Computed values

DFT (r2SCAN) run on Ag2SO3 (space group P21/c) finished: shear modulus = 12.9 GPa, tensile modulus = 35.9 GPa, ν = 0.39, crystallographic density Dx = 5.59 g/cc, modulus of hydrostatic compression = 52.4 GPa, elastic anisotropy index Aᵁ = 0.76; vs experiment: density 5.4 g/cm³
DFT (r2SCAN) run on cubic Y3ZnC (space group No. 221) finished: mean Bader charge on yttrium atoms = 1.53 e, mean Bader charge on zinc atoms = -2.15 e, mean Bader charge on carbon atoms = -2.43 e
DFT (r2SCAN) run on trigonal K2Pb2Ti2O7 (space group No. 147) finished: me* (DOS) = 1.1 m₀, conduction-band effective DOS at room temperature = 3e+19 per cm³, energy offset of the second conduction band from the first = 0.68 eV, hole mass = 1.4 m₀, valence-band density-of-states effective mass = 1.3 m₀, NV (300 K) = 3.7e+19 per cm³
hybrid DFT (HSE06) run on orthorhombic CaBi2UO8 (space group No. 65) finished: calculated electronic band gap = 0.00 eV
DFT (r2SCAN) run on cubic VMo2Cr (space group No. 216) finished: 450 nm reflectance = 59 %, 550 nm reflectance = 59 %, 633 nm reflectance = 63 %, 650 nm reflectance = 64 %
DFT (r2SCAN) run on cubic TiCoNiIn (space group No. 216) finished: magnetisation μ0M = 0.41 T, spin polarisation at the Fermi level = 69 %
DFT (r2SCAN) run on orthorhombic SrNb2F11 (space group No. 72) finished: shortest Nb–F bond length = 1.94 Å, shortest Sr–F bond length = 2.47 Å
r2SCAN+U run on γ-LiFeO2 (space group No. 141) finished: bulk modulus = 140 GPa; vs experiment: LiFeO2 (disordered rock salt, Fm-3m): bulk modulus 152.8 GPa (300 K, synchrotron powder XRD)
DFT (r2SCAN) run on tetragonal ScAu2Sb (space group No. 123) finished: ε2^inter(3 eV) = 13, ε2^inter(5 eV) = 6.7
hybrid DFT (HSE06) run on Co(SH)S (space group P21/m) finished: calculated electronic band gap = 1.93 eV
DFT (r2SCAN) run on monoclinic Sr2Ru2Si2C (space group No. 12) finished: bare intraband plasma frequency ħω_p = 3.51 eV, unscreened plasma energy (minimum over polarisation directions) = 2.22 eV, lowest volume plasmon energy Ep = 14.27 eV, αs (opaque sample) = 55 %, T_vis of a 10 nm film = 32 %, spectral width of the hyperbolic regime = 0.00 eV
r2SCAN+rVV10 run on triclinic C12H12Dy2N2O16 (space group No. 2) finished: Vzz(N) = -7.93 ×10²¹ V/m², (Vxx − Vyy)/Vzz at the N site = 0.07, absolute value of eQV_zz/h at the nitrogen nucleus = 3.92 MHz, maximum nitrogen nuclear quadrupole resonance (NQR) frequency = 3.01 MHz
DFT (r2SCAN) run on hexagonal Y5Ir3 (space group No. 193) finished: Y 4d orbital occupancy per atom = 2.0, barycentre of the filled part of the Y 4d band referenced to the Fermi energy = -2.44 eV, Ir 5d orbital occupancy per atom = 8.2, barycentre of the filled part of the Ir 5d band referenced to the Fermi energy = -2.61 eV
DFT (r2SCAN) run on MgNbCo2 (space group Fm-3m) finished: L* value = 80, a* = -1, b* coordinate in CIELAB colour space = 0.00, chroma C* = 1
DFT (r2SCAN) run on orthorhombic La3Mg4Zn4 (space group No. 71) finished: plasma frequency = 2.45 eV, root mean square (RMS) electron velocity on the Fermi surface = 2.71 ×10⁵ m/s, interconnect figure of merit ρλ = 24.1 ×10⁻¹⁶ Ω m², minimum plasma energy ħω_p = 1.81 eV, maximum plasma energy ħω_p = 2.98 eV, best-axis ρλ = 17.4 ×10⁻¹⁶ Ω m²
DFT (r2SCAN) run on cubic ScTaCo4 (space group No. 216) finished: 450 nm reflectance = 58 %, 550 nm reflectance = 61 %, 633 nm reflectance = 63 %, 650 nm reflectance = 63 %
DFT (r2SCAN) run on tetragonal Hf4AgZn (space group No. 123) finished: ΔEf = -0.15 eV atom⁻¹
DFT (r2SCAN) run on cubic Sc4PdAl12 (space group No. 229) finished: elastic stiffness constant C11 = 186 GPa, elastic stiffness constant C12 = 52.3 GPa, elastic stiffness constant C44 = 66.8 GPa
DFT (r2SCAN) run on CaCu3Ga2Ru2O12 (space group C2/m) finished: ΔEf = -1.49 eV atom⁻¹
DFT (r2SCAN) run on tetragonal HfNb3Mo2 (space group No. 123) (remark: metallic, and in good metals electrons carry most of the heat) finished: B/G ratio = 3.79, longitudinal speed of sound = 4.89 km s⁻¹, vt = 2.16 km s⁻¹, mean sound velocity vm = 2.44 km s⁻¹, Debye characteristic temperature = 278 K, κL,min = 0.75 W/m·K
r2SCAN+rVV10 run on tetragonal Ce2PdCuSb4 (space group No. 115) finished: calculated band gap with SOC = 0.00 eV
r2SCAN shifted to the HSE06 gap run on monoclinic LaAg2InF8 (space group No. 10) finished: long-wavelength refractive index = 1.60, ε∞ = 2.58, refractive index at 589 nm = 1.62, static electronic birefringence = 0.008, birefringence at 589 nm = 0.008, Abbe number Vd = 58
r2SCAN+rVV10 run on Ag(C6H6N4)(PF6) (space group P-1) finished: volume per atom = 10.5 Å^3/atom; vs experiment: volume 11.32 Å³/atom (298 K, diffraction)
DFT (r2SCAN) run on NaGe6As6 (space group C2/m) finished: calculated electronic band gap = 0.00 eV
r2SCAN shifted to the HSE06 gap run on Ba3Bi2TeO9 (space group P-3c1) finished: energy at which direct absorption first reaches 1 per micrometre = 3.38 eV, calculated E_onset − Eg = 0.28 eV, energy at which direct absorption first reaches 10 per micrometre = 3.59 eV, 589 nm absorption coefficient due to k-conserving transitions = 0.00 per μm, ideal solar cell efficiency η (thickness L = 0.5 μm, direct absorption) = 1.7 %
DFT (r2SCAN) run on rhombohedral Sc4CoPd2 (space group No. 166) finished: Sc-3d N(EF) per eV per Sc atom = 0.46, Co-3d N(EF) per eV per Co atom = 0.19, Pd-4d N(EF) per eV per Pd atom = 0.098
DFT (r2SCAN) run on Ge(TeO3)2 (space group P21/c) finished: CBM effective mass = 1.70 m₀
DFT (r2SCAN) run on trigonal NaNpTaO6 (space group No. 163) finished: me* (DOS) = 16 m₀, conduction-band effective DOS at room temperature = 1.6e+21 per cm³, energy of the next same-spin conduction band above the lowest conduction band = 0.00 eV, energy of the opposite-spin conduction band minimum above the CBM = 0.10 eV, valence-band density-of-states effective mass = 25 m₀, NV (300 K) = 3.1e+21 per cm³
DFT (r2SCAN) run on tetragonal MnPt4Cu4 (space group No. 139) finished: absolute value of eQV_zz/h at the copper nucleus = 10.4 MHz, maximum copper nuclear quadrupole resonance (NQR) frequency = 5.40 MHz
r2SCAN+rVV10 run on triclinic C20H20CdN2O8 (space group No. 2) finished: mh* (8° from b*) = 28 m₀, valence-band hole effective mass at an angle of 26° to a = 50 m₀
DFT (r2SCAN) run on orthorhombic MoIrPt2 (space group No. 25) finished: average imaginary part of the interband relative permittivity (800–2500 nm) = 56
DFT (r2SCAN) run on tetragonal SrPd2Al2 (space group No. 139) finished: ε2^inter(3 eV) = 4.1, ε2^inter(5 eV) = 3.5